DFT results

[LDA] ordered Pb2ZnS1.5Se1.5 (P3m1): computed smallest direct gap = 1.216 eV
[LDA] PtNiCr2N (P4/mmm) (remark: doubtful: it includes the strain energy of another functional's geometry): enthalpy of mixing ΔH_mix from the Pm-3m end members Ni3PtN and Cr3PtN = 121.0 meV/atom
[r²SCAN+D3(BJ)-ATM] InTlSe2O6F2 (Pm): directional harmonic mean hole mass ⟨1/mh*⟩⁻¹ = 1.386 m₀, maximum zone-centre vibrational frequency of the computational cell = 850.7 cm-1
[HSE06] TaTlK2Se4 (I-42m): cell volume per atom = 33 A^3/atom
[rVV10] ordered In0.5Ga0.5S (P3m1) (remark: without LO-TO splitting): maximum zone-center phonon frequency (no LO-TO splitting) = 309 cm-1
[PET-OMat-S (machine-learned potential)] Hf3ZrPd2 (P4mm) (remark: without LO-TO splitting): maximum zone-center phonon frequency (no LO-TO splitting) = 181 cm-1
[MVS] Ba2SiS4 (P21/m) (remark: doubtful): directional harmonic mean hole mass ⟨1/mh*⟩⁻¹ = 0.886 m₀
[LDA] ordered Sn0.5Ge0.5Se0.5Te0.5 (P21/m), +2% [010] uniaxial strain: cell volume per atom = 27 A^3/atom
[PBEsol+DMFT] AlCoMn2 (F-43m), -3% isotropic strain within the (110) plane: largest long-lived d-shell local moment in the paramagnetic state = 2.879 μB, largest instantaneous d-shell magnetic moment = 3.211 μB
[rVV10] InSiS3 (P-31m) (remark: without LO-TO splitting): maximum zone-center phonon frequency (no LO-TO splitting) = 552 cm-1
[r2SCAN] zinc-blende cadmium selenide (F-43m), +3% [110] uniaxial strain: lowest optical-branch frequency at the BZ center (negative for an imaginary mode) = 157.3 cm-1
[AM05] Hg2Cd4STe5 (P3m1): computed energy band gap = 0.0 eV
[rSCAN] ordered ZrSn0.5Ge0.5O4 (Cmmm): average electron effective mass = 0.40 m₀
[PBEsol] epsilon-indium sulfide, -3% isotropic strain within the (11-20) plane (remark: without LO-TO splitting): maximum zone-center phonon frequency (no LO-TO splitting) = 355 cm-1 [lab value: unstrained In2S3 (beta, I41/amd): highest zone-centre phonon = 368 cm⁻¹ (300 K, Raman)]
[PBEsol] MgTl2SiS4 (I-42m): directional harmonic mean hole mass ⟨1/mh*⟩⁻¹ = 0.612 m₀, G_VRH = 10.50 GPa, Hill-averaged Young's modulus = 28.62 GPa, elastic stiffness constant C11 = 55.56 GPa, elastic stiffness constant C12 = 18.91 GPa
[MS0] Mg6TiO8 (Fm-3m): cell volume per atom = 10 A^3/atom
[MACE-MPA-0 (machine-learned potential)] beta-germanium nitride, external pressure of 5 GPa: cell volume per atom = 12 A^3/atom
[HSEsol] FePTe (P21/c): cell volume per atom = 16 A^3/atom
[LDA] TlSbCl6 (C2/m): computed energy band gap = 1.8 eV
[r2SCAN] IrTi (Cmmm), +1.5% isotropic strain within the (001) plane (remark: without LO-TO splitting): maximum zone-center phonon frequency (no LO-TO splitting) = 290 cm-1
[HSEsol] ZnV4GeC2 (P-6m2): computed energy band gap = 0.0 eV
[HSE06] Ga2MoTi2 (C2/m) (remark: doubtful: it relaxed to a cell whose proportions differ from the given one's by over 8%): lowest optical-branch frequency at the BZ center (negative for an imaginary mode) = 123.4 cm-1
[r2SCAN] Rb2ZrClI4Br (I4mm): maximum zone-centre vibrational frequency of the computational cell = 315.6 cm-1
[HSE06] Rb2P3N3 (Fmmm): computed energy band gap = 0.9 eV
[SOGGA11-X] Sn3Pb3S2Se4 (P-3m1): computed energy band gap = 1.5 eV
[PBEsol] Al2CoTi (P4/mmm): formation energy = -0.5 eV atom⁻¹
[MS-B86bl] Al5Cu3 (Pmm2): D(E) averaged from about 0.2 eV below to about 0.2 eV above EF = 0.330 states/eV per atom
[HSE06] Al8CuRhW2 (P312): D(E) averaged from about 0.4 eV below to about 0.4 eV above EF = 0.394 states/eV per atom
[PBEsol] ZrCuAl5 (P4/mmm): cell volume per atom = 16 A^3/atom
[r2SCAN] ordered CrIn0.5Ga0.5O3 (Pm), keeping the Mo2InGaO6 lattice: magnetic moment per atom = 0.6 μ_B/atom
[r2SCAN] Mg4BaGe2Si (P4/mmm) (remark: without LO-TO splitting): maximum zone-center phonon frequency (no LO-TO splitting) = 313 cm-1
[r²SCAN+D3(BJ)-ATM] Y2KF7 (Cmmm) (remark: doubtful: it includes the strain energy of another functional's geometry): formation energy = -4.2 eV atom⁻¹